Simulation summary

According to r²SCAN+rVV10, ordered Mg0.25Zn0.75Se in P-43m has a formation energy of -0.97 eV/atom.
According to r²SCAN+rVV10, KLa2ThSb2Te2 in R-3m has a formation energy of -1.52 eV/atom.
According to r²SCAN+rVV10, Ge17Se2 in P-4m2 has a formation energy of -0.02 eV/atom.
At the DFT-r2SCAN level, W8ReAl2Si6 in I4mm shows a formation energy of -0.21 eV/atom.
At the DFT-r2SCAN level, BeAl7Ta16O48 in Cmmm shows a formation energy of -3.05 eV/atom.
Experiment gives Co2MnSi (Fm-3m) a formation enthalpy of -169.6 kJ/mol (powder, 298 K, high-temperature direct synthesis calorimetry). According to DFT-r2SCAN, Heusler Co2MnSi in Fm-3m has a formation energy of -0.49 eV/atom.
When TiAl3 (I4/mmm) is measured, the formation enthalpy is -34 kcal/mol. According to DFT-r2SCAN, D022 titanium trialuminide has a formation energy of -0.43 eV/atom.
According to r²SCAN+rVV10, Hg2SbF6 in P-1 has a formation energy of -2.04 eV/atom.
According to DFT-PBEsol, W3Ir2ZnC in Fd-3m has a formation energy of -0.03 eV/atom.
According to DFT-PBEsol, Co2TlAs2 in I4/mmm has a formation energy of -0.16 eV/atom.
At the DFT-r2SCAN level, Nd2GeO4 in C2/m shows a formation energy of -2.99 eV/atom.
At the DFT-PBEsol level, BaHfN2 in P4/nmm shows a formation energy of -1.44 eV/atom.
According to DFT-r2SCAN, Li2Sr3Mg2Al2N6 in Cm has a formation energy of -1.01 eV/atom.
According to r²SCAN+rVV10, ordered Ge0.2Si0.8C in P63mc has a formation energy of -0.18 eV/atom.
According to DFT-r2SCAN, Pd2Hg2Al in I4/mmm has a formation energy of -0.46 eV/atom.
At the DFT-HSE06 level, olivine-type calcium thiosilicate shows a formation energy of -1.69 eV/atom.
At the DFT-r2SCAN level, Cu2NiAlS4 in Pc shows a formation energy of -0.64 eV/atom.
At the r²SCANh level, ZnWN2 in P63mc shows a formation energy of -0.43 eV/atom.
At the DFT-r2SCAN level, NaPd2PtSi2 in Imm2 shows a formation energy of -0.67 eV/atom.
According to r²SCAN+rVV10, La2IrSi3 in Fmmm has a formation energy of -0.98 eV/atom.
At the DFT-HSE06 level, Mg2CdS3 in Cmc21 shows a formation energy of -1.31 eV/atom.
According to DFT-r2SCAN, CsBa4Nb5WO20 in Pmmm has a formation energy of -2.98 eV/atom.
At the DFT-r2SCAN level, rhenium triboride in P-6m2 shows a formation energy of -0.32 eV/atom.
At the DFT-r2SCAN level, LaAg7Al6O14 in R-3 shows a formation energy of -2.11 eV/atom.
In experiments on SrO (NaCl type, Fm-3m), the formation enthalpy is -592 kJ/mol (298 K). At the DFT-r2SCAN level, strontium oxide in P-3m1 shows a formation energy of -2.95 eV/atom.
At the DFT-r2SCAN level, TiFeCo2 in P4/mmm (spin-restricted) shows a formation energy of 0.12 eV/atom.
Measurements on PoO2 (Fm-3m) find a formation enthalpy of -252 kJ/mol (cubic, 298.15 K). At the r²SCANh level, polonium dioxide in Fm-3m shows a formation energy of -0.96 eV/atom.
At the r²SCAN+rVV10 level, LiAl5As4TeSe in Pmc21 shows a formation energy of -0.74 eV/atom.
According to DFT-r2SCAN, TiGeO4 in Cmcm has a formation energy of -2.43 eV/atom.
At the DFT-r2SCAN level, NiW2O6 in P42/mnm shows a formation energy of -2.02 eV/atom.
Measurements on GeSe (Pnma) find a formation enthalpy of -50.3 kJ/mol (298.15 K, fluorine combustion calorimetry). According to r²SCAN+rVV10, germanium selenide in R-3m has a formation energy of -0.24 eV/atom.
As measured, WO3 (P21/c) has a formation enthalpy of -201.45 kcal/mol (298 K, yellow form). At the DFT-r2SCAN level, WO3 in P212121 shows a formation energy of -2.29 eV/atom.